Computed values

triclinic KNaAg2C2O6 (P1) by r2SCAN → calculated minimum direct band gap 1.98 eV
tetragonal Be2BaN2 (I4/mcm) by PBE → calculated minimum direct band gap 1.33 eV
monoclinic Na3Ni4O10 (Cm) by r2SCAN → calculated minimum direct band gap 0.49 eV
monoclinic ScSiS4H (Cm) by r²SCAN+rVV10 → calculated minimum direct band gap 1.92 eV
Li3CaMg2Bi3 (Imm2) by HSE06 → calculated minimum direct band gap 1.28 eV, ρ_calc 4.89 g/cc
double perovskite WCuSr2O6 by HSE06 → calculated minimum direct band gap 3.74 eV, ρ_calc 6.94 g/cc
monoclinic K3LuO6 (Cm) by HSE06 → calculated minimum direct band gap 4.59 eV, ρ_calc 3.66 g/cc
trigonal ZrSc2BaTe6 (P312) by HSE06 → calculated minimum direct band gap 1.38 eV
CdBr2 (P-3m1) by HSEsol → calculated minimum direct band gap 4.17 eV, ρ_calc 5.01 g/cc [experimental value: CdBr2 (R-3m): band gap 4.47 eV, density 5192 kg/m³ (298 K)]
hexagonal NiCsCl3 (P63/mmc) by r²SCAN+rVV10 → calculated minimum direct band gap 2.58 eV [experimental value: optical gap 3.51 eV (powder, diffuse reflectance)]
tetragonal BaTe3 (P-421m) by HSE06 → calculated minimum direct band gap 1.59 eV
fluorite-type FeF2 by PBE → calculated minimum direct band gap 0.19 eV
Cs2CeAt6 (I4/m) by HSE06 → calculated minimum direct band gap 1.55 eV
HfF4 (I4/mmm) by HSE06 → calculated minimum direct band gap 7.53 eV
gamma-WFe2O6 by r²SCAN+U → calculated minimum direct band gap 2.04 eV
Co3Mn4O8 (R-3m) by r²SCAN+U → calculated minimum direct band gap 1.48 eV
Ba2CuO2Cl (P63mc) by HSE06 → calculated minimum direct band gap 4.00 eV
orthorhombic PbSe (Cmcm) by HSE06 → calculated minimum direct band gap 1.33 eV [experimental value: PbSe (rocksalt, Fm-3m): smallest direct gap 0.29 eV (300 K)]
rhombohedral OsAgF6 (R-3) by r2SCAN → calculated minimum direct band gap 1.63 eV
Cs2CuAlP2 (P42/m) by HSE06 → calculated minimum direct band gap 2.16 eV, ρ_calc 3.91 g/cc
orthorhombic Pb2RbClF4 (Amm2) by HSEsol → calculated minimum direct band gap 4.70 eV, ρ_calc 5.92 g/cc, energy relative to competing phases 28 meV/atom
orthorhombic TeF4 (P212121) by HSE06 → calculated minimum direct band gap 5.79 eV
elpasolite Cs2NaLaBr6 (Fm-3m) by HSE06 → calculated minimum direct band gap 5.51 eV
monoclinic ZrCuRbS3 (P21/m) by HSE06 → calculated minimum direct band gap 1.35 eV [experimental value: ZrCuRbS3 (Cmcm): band gap 1.44 eV (diffuse reflectance)]